First-principles data

Crystal  Symmetry  System  Functional  Remark  Result  measured
ε-indium(II) selenide  -  Pd_{Se} center (site 1 of 2), 1 in 16  PBEsol+DMFT  -  largest long-lived d-shell local moment in the paramagnetic state 0.000 Bohr magnetons; largest instantaneous d-shell magnetic moment 0.574 Bohr magnetons  -
CaYAgIn  F-43m  -  r2SCAN  -  density of states within about 0.4 eV of the Fermi energy 0.484 states/eV per atom  -
rhombohedral Cd7Se2Te5  R3m, no. 160  -  PBEsol  -  calculated largest energy gap near the Fermi level 0.245 eV; calculated energy gap between occupied and unoccupied states 0.245 eV  Cd7Se2Te5 (alloy, F-43m): band gap 1.39 eV (film, 295 K, band-edge)
monoclinic silver(I) carbonate  -  Ni_{C} center, 1 in 6  r2SCANh  -  largest local spin magnetic moment μ_spin 1.962 Bohr magnetons  -
orthorhombic Zr-Sn compound Zr3Sn  Cmcm, no. 63  (001)-oriented surface, 7.7 Å film  r2SCAN+SOC  doubtful: it includes the strain energy of another functional's geometry  surface energy γ 1.6 J/m2  -
cubic Mo-Mn-Fe-Ga compound MoMnFeGa  F-43m, no. 216  -  HSE06  -  density of states within about 0.4 eV of the Fermi energy 0.135 states/eV per atom  -
tetragonal CmSe2  P4/nmm, no. 129  Te_{Se} center (8-fold site), 1 in 16  LDA  -  density of states within about 0.4 eV of the Fermi energy 0.315 states/eV per atom; near-E_F spin polarization -43.12 %; total magnetization of the cell 54.94 Bohr magnetons; largest local spin magnetic moment μ_spin 6.629 Bohr magnetons  -
potassium hexachlorotechnetate(IV)  -  (111)-cut slab, about 11 Å thick, with Ag for the outermost K  HSE06  -  E_vac − E_F 6.6 eV  -
trigonal lanthanum aluminum tungsten oxide LaAlWO6  P312, no. 149  (11-20)-oriented surface, 7.6 Å film  r2SCAN  -  surface energy γ 1.4 J/m2  -
cubic strontium rhenium fluoride SrReF6  Fm-3m, no. 225  (110)-oriented surface, 9.2 Å film  HISS  -  ionization potential 6.5 eV  -
monoclinic titanium copper silicide Ti4CuSi4  C2/m, no. 12  (010)-oriented surface, 7.2 Å film  LDA  -  density of states within about 0.2 eV of the Fermi energy 0.987 states/eV per atom  -
tetragonal Zn4SSeTe2  I-4, no. 82  Sb_{Se} center, 1 in 4  HSE06  -  calculated largest energy gap near the Fermi level 1.265 eV; calculated energy gap between occupied and unoccupied states 0.000 eV; largest local spin magnetic moment μ_spin 0.395 Bohr magnetons  -
tetragonal Au4SiO4  P42/n, no. 86  -  SevenNet-l3i5+D3(BJ) (machine-learned potential)  doubtful: it relaxed to a cell whose proportions differ from the given one's by over 8%  incompressibility 111 GPa  -
trigonal tantalum molybdenum carbide TaMoC2  P3, no. 143  Nb_{Ta} center (site 1 of 3), 1 in 9  WC  -  density of states within about 0.4 eV of the Fermi energy 0.321 states/eV per atom  -
tetragonal Au-Ag compound AuAg2  I4/mmm, no. 139  Cu_{Ag} center, 1 in 18  LDA  doubtful: it includes the strain energy of another functional's geometry  substitution energy E_sub 0.3 eV  -
orthorhombic Ta-Nb-W-Mo compound Ta2NbW3Mo6  Immm, no. 71  (001)-oriented surface, 6.7 Å film  HSE06  -  density of states within about 0.2 eV of the Fermi energy 0.812 states/eV per atom  -